Computed values

orthorhombic Sr<sub>2</sub>Co<sub>2</sub>CuO<sub>5</sub> (Amm2) | r²SCAN | mean atomic volume 13.2 A^3/atom
tetrataenite (NiFe), uniaxially strained by +0.75% along [110] | GGA-PBEsol | lattice constant a 2.472 Å | lattice parameter c 3.528 Å | mass density 8.821 g/cm^3 | mean nearest-neighbour (NN) spacing 2.472 Å | shortest bond length from Fe to its first coordination sphere 2.472 Å | maximum first-shell Fe–neighbour separation r<sub>max</sub> 2.491 Å [measured: unstrained NiFe (tetrataenite, P4/mmm): density = 8.275 g/cm³ (calculated from cell); unstrained NiFe (tetrataenite, tetraauricupride type, P4/mmm): a = 2.533, c = 3.582 Å (primitive tetragonal cell, Z=1)]
monoclinic Fe<sub>6</sub>CoNi<sub>5</sub> (P2/m), P = 9 GPa | MS1 | total magnetic moment per atom 1.73 μB/atom
monoclinic ZrPd<sub>2</sub>NiSi<sub>4</sub> (Pm), (100) biaxial strain, ε = +0.75% | MS-B86bl | DOS within ~0.2 eV of E<sub>F</sub> 0.369 states/eV per atom
hexagonal CuCrS<sub>2</sub> (P6<sub>3</sub>/mmc) | GGA-PBEsol | orientationally averaged effective hole mass (harmonic average) 1.358 mₑ | largest on-site spin moment 2.828 μB [measured: CuCrS2 (R3m): ordered moment = 2.37 μB (for Cr, by neutron diffraction)]
monoclinic ordered Ga<sub>0.5</sub>Al<sub>0.5</sub>N (Cm), (100) biaxial strain, ε = -0.75% | GGA-PBEsol | mean atomic volume 10.8 A^3/atom
orthorhombic Au<sub>4</sub>In<sub>3</sub>Sb (Fmmm) | v2-sregTM | DOS within ~0.4 eV of E<sub>F</sub> 0.392 states/eV per atom
orthorhombic CaIrGaSn (Cmc2<sub>1</sub>), P = 2 GPa | PET-OMat-S (machine-learned potential) | mean atomic volume 20.6 A^3/atom
monoclinic Ga<sub>6</sub>As<sub>3</sub>P<sub>2</sub>Sb (Cm), uniaxially strained by +2% along [001] | GFN1-xTB (tight binding) | elastic strain energy 2.743 meV per atom | uniaxial stress (+ tensile, − compressive) 1.729 GPa
rhombohedral TiInCl<sub>6</sub> (R-3) | SevenNet-l3i5 (machine-learned potential) | lowest Γ-point phonon frequency excluding acoustic modes (imaginary reported as negative) 74.54 cm⁻¹
orthorhombic Cd<sub>2</sub>SbPO<sub>6</sub> (Cmcm) | GGA-PBEsol | formation energy -1.68 eV/atom
rhombohedral LiAg<sub>2</sub>BiCl<sub>6</sub> (R3) | PET-MAD-S 1.6 (machine-learned potential) | formation energy -1.13 eV/atom
tetragonal RuBi<sub>4</sub>Br<sub>2</sub> (I4/m), (110) biaxial strain, ε = +3% | r2SCAN+D3(BJ) (remark: doubtful: the cells may differ in a second way, such as a distortion that only some of them made, so their differences needn't come from the stated change) | mean atomic volume 32.4 A^3/atom
orthorhombic Ag<sub>2</sub>ScInS<sub>4</sub> (P222<sub>1</sub>) | MACE-MPA-0 (machine-learned potential) | mean atomic volume 25.0 A^3/atom
ε-Fe<sub>3</sub>N, up-down-up-down spin configuration | GGA-PBEsol | mean nearest-neighbour (NN) spacing 1.877 Å
NbMn8Fe3 (P3m1) | GGA-PBEsol (remark: doubtful) | C13 146.1 GPa | C33 350.6 GPa | C44 102.5 GPa | largest on-site spin moment 1.920 μB | Poisson's ratio (Voigt–Reuss–Hill average) 0.291 | v<sub>L</sub> (polycrystal) 6.546 km/s
tetragonal ZnAu<sub>5</sub>P (P4/mmm) | PET-OMat-S (machine-learned potential) | C44 15.84 GPa | Poisson's ratio (Voigt–Reuss–Hill average) 0.434 | v<sub>L</sub> (polycrystal) 3.019 km/s | transverse sound velocity v<sub>t</sub> of the polycrystalline aggregate 1.034 km/s | Debye temperature from elastic constants 133.8 K
Co4PdRu3 (P-6m2) | OFR2 (remark: not the ground state) | total magnetic moment per atom 0.85 μB/atom
orthorhombic SrSn<sub>4</sub>Se<sub>4</sub>S (Immm) | r²SCAN | theoretical lowest direct bandgap 0.410 eV
trigonal Pu<sub>2</sub>O<sub>2</sub>Te (P-3m1) | r²SCAN | formation energy -2.91 eV/atom
MnPt7 (I4/mmm), +0.5% uniaxial strain along [110] | PET-OMat-S (machine-learned potential) | elastic strain energy 0.232 meV per atom | uniaxial stress (+ tensile, − compressive) 0.914 GPa
triclinic C<sub>16</sub>H<sub>10</sub>HgN<sub>4</sub>O<sub>2</sub> (P-1), P = 3 GPa | rVV10 | theoretical E<sub>gap</sub> 1.47 eV
VPt2Ge (I4/mmm), on the lattice of VNi2Ge | GGA-PBEsol | mean nearest-neighbour (NN) spacing 2.525 Å | average Pt-site bond length (12 nearest neighbors) 2.556 Å
rhombohedral Ga<sub>4</sub>AlN<sub>2</sub>Sb<sub>3</sub> (R3m) | r2SCAN+D4 | mean atomic volume 20.9 A^3/atom